| compound | space group | case | functional | remark | result | experiment |
|---|---|---|---|---|---|---|
| ordered P₂Se₀.₅S₀.₅ | P-1 | - | DFT-HSE06 | - | calculated energy band gap 1.16 eV | - |
| chalcopyrite CuBSe2 | I-42d | -3% uniaxial strain along [110] | DFT-PBEsol | - | E(ε) − E(0) 7.312 meV atom⁻¹; uniaxial tensile stress (negative in compression) -4.788 GPa | - |
| LaLu2In | P4/mmm | - | DFT (LDA) | - | density of states within about 0.2 eV of the Fermi energy 0.892 states/eV per atom; average electron speed at the Fermi level 3.189 10⁵ m/s | - |
| ScCuAg₂ | P4mm | - | DFT-r2SCAN | - | crystal density 7.901 g/cm^3; average distance from each atom to its closest neighbor 2.765 Å; a 3.329 Å; lattice parameter c 6.149 Å; average distance from the Cu site to its 14 nearest neighbors 2.965 Å | - |
| HgTeSeS | C2/m | - | r²SCAN+D3(BJ) | doubtful: the cell and its end members may not have kept one structure | ΔH_mix relative to HgTeSe₂ (C2/m) and HgTeS₂ (C2/m) 3.596 meV atom⁻¹ | - |
| NaBa₂SbO | P4/mmm | - | DFT (LDA) | - | volume per atom 26.7 Å3/atom | - |
| Ca₂Sb | P4/nmm | - | DFT-PBEsol | - | ρ0 × λ (∥ c) 31.38 10⁻¹⁶ Ω m² | - |
| ZrTiCo₂Si₂ | Imma | - | SevenNet-0 (machine-learned potential) | - | ΔHf -0.81 eV atom⁻¹ | - |
| Sn2Zn2SSe3 | R3m | - | DFT (LDA) | - | calculated energy band gap 0.00 eV | - |
| RbAlO2 | I-42d | - | MACE-MPA-0 (machine-learned potential) | - | bulk modulus B 69 GPa | - |
| Mg₂Ga₃AlO₈ | R3m | -1.5% biaxial strain in the (0001) plane | DFT-r2SCAN | - | a 5.756 Å; lattice parameter c 14.41 Å; crystal density 4.974 g/cm^3; average distance from each atom to its closest neighbor 1.889 Å; min. O–1NN distance 1.809 Å; maximum first-shell O–neighbour separation r_max 2.062 Å | - |
| rock-salt strontium oxide | - | +2.4% biaxial strain in the (110) plane, other dimensions held | DFT-r2SCAN | - | average distance from each atom to its closest neighbor 2.616 Å; min. O–1NN distance 2.616 Å; maximum first-shell O–neighbour separation r_max 2.647 Å | - |
| TaNb₃BC₃ | Cm | - | PET-OMat-S (machine-learned potential) | - | VRH shear modulus G 115.7 GPa; polycrystalline Young's modulus (Hill) 303.8 GPa; highest phonon frequency at q = 0 for the cell used in the calculation 621.1 1/cm; ν (Hill average) 0.313; vL (polycrystal) 6.712 km s⁻¹; isotropic aggregate VS 3.501 km s⁻¹ | - |
| CuSiO₃ (copper metasilicate) | Pmma | -1% biaxial strain in the (001) plane | HSE06+D3(BJ) | not the ground state | volume per atom 11.1 Å3/atom | unstrained CuSiO3 (R-3): volume 15.50 Å³/atom (diffraction) |
| RuO₂ (ruthenium dioxide) | P4₂/mnm | +3% biaxial strain in the (110) plane | GFN1-xTB (tight binding) | - | volume per atom 11.0 Å3/atom | unstrained RuO2 (P42/mnm): volume 10.45 Å³/atom (diffraction) |
| monoclinic hafnium molybdate | C2/c | +2% biaxial strain in the (001) plane, other dimensions held | DFT-PBEsol | - | minimum optical phonon frequency ω_min at the Γ point (imaginary modes negative) 69.01 1/cm; average high-frequency dielectric constant 4.758; orientationally averaged refractive index in the long-wavelength limit 2.181 | - |